Calculated properties

GGA-PBE gives the (110) surface of TiCo2Hg [Fm-3m] (8.6 Å film) a surface formation energy of 1.47 J m-2.

HSEsol predicts that the (010) SiGe surface [Cm] (7.9-Å-thick slab passivated with hydrogen) has a theoretical direct band gap of 1.805 eV.

r²SCAN gives nitrogen-site carbon in Li₄NH [I4₁/a] (site fraction 1/10) a lattice constant a of 4.854 Å, a cell length c of 9.879 Å, an average distance from the dopant site to its 8 nearest neighbors of 2.137 Å and a ΔV_atom/V_atom of 1.366 %.

GGA-PBEsol predicts that Ti2TaNbRu8Al4 [I4/mmm] (remark: doubtful: it includes the strain energy of another functional's geometry) has a mixing enthalpy with respect to P4/mmm TiTaRu₄Al₂ and P4/mmm TiNbRu₄Al₂ of 0.025 meV/atom.

GGA-PBE gives the (0001) ilmenite-type TiNiO₃ surface (d_slab = 4.5 Å) (remark: not the ground state) an electron affinity χ of 1.99 eV.

GGA-PBEsol gives AlScO₃ [R3c] an elastic modulus C13 of 100.5 GPa, an elastic modulus C33 of 255.2 GPa, an elastic modulus C44 of 103.6 GPa and a Hill-averaged Poisson ratio of 0.271.

GGA-PBE predicts that Sn₄S₅Se₂Te [Cm] has a lattice constant a of 13.10 Å, a b-axis lattice constant of 7.680 Å, a cell length c of 7.642 Å, a volumetric mass density of 4.786 g/cm^3, a ⟨d_NN⟩ of 2.657 Å and a β angle of the conventional unit cell of 123.8 °.

PET-OMat-S (machine-learned potential) gives the (11-20) 9R-ZnS surface (d_slab = 7.5 Å) a surface formation energy of 0.38 J m-2.

GGA-PBE predicts that a neutral gallium-site vacancy in rhombohedral GaF₃ (32 atoms/cell) has an average outward displacement of the defect's nearest neighbors of -0.018 Å and a maximum host-atom displacement of 0.612 Å.

PW91 gives a (11-20) film of GaInN₂ (≈8-Å-thick layer, indices in the ordered crystal's lattice basis) a valence band maximum below the vacuum level of 5.40 eV.

GGA-PBEsol predicts that a sheet of Nb₂STeSe₂ has a theoretical energy band gap of 0.00 eV.

r2SCAN+rVV10 predicts that tellurium-site selenium in VWS₂Te₂ [P-6m2] (site fraction 1/8) has a near-Fermi-level density of states (DOS, window half-width ≈ 0.4 eV) of 0.291 states/eV per atom, a spin polarization near the Fermi level of -46.26 %, a net magnetic moment of the simulation cell (spin only) of 3.988 μ_B and a largest single-site spin moment (m_max) of 0.936 μ_B.

GGA-PBE predicts that B substituting for C (site 4 of 5) in SnSi4C5 [P3m1] (1 in 15) has an energy of substitution of 1.56 eV.

MACE-MPA-0 (machine-learned potential) gives a neutral oxygen-site vacancy in InCsO₂ [P6₃/mmc] (vs. pure elements, 32 atoms/cell) a ΔE_f of 4.38 eV.

HSE predicts that oxygen-site nitrogen (site 1 of 2) in byströmite (MgSb₂O₆) (site fraction 1/24) has a theoretical largest eigenvalue gap in the neighborhood of the Fermi level of 3.233 eV, a theoretical occupied-unoccupied gap of 3.233 eV, a net magnetic moment of the simulation cell (spin only) of 1 μ_B and a largest single-site spin moment (m_max) of 0.705 μ_B. Experimentally, undoped MgSb2O6 (P42/mnm) has an optical gap of 4.3 eV (powder, optical).

GGA-PBE predicts that a neutral tellurium antisite on the selenium site in PtSeTe [P3m1] (vs. pure elements, 27 atoms/cell) (remark: doubtful: it includes the strain energy of another functional's geometry) has a ΔE_f of 0.29 eV.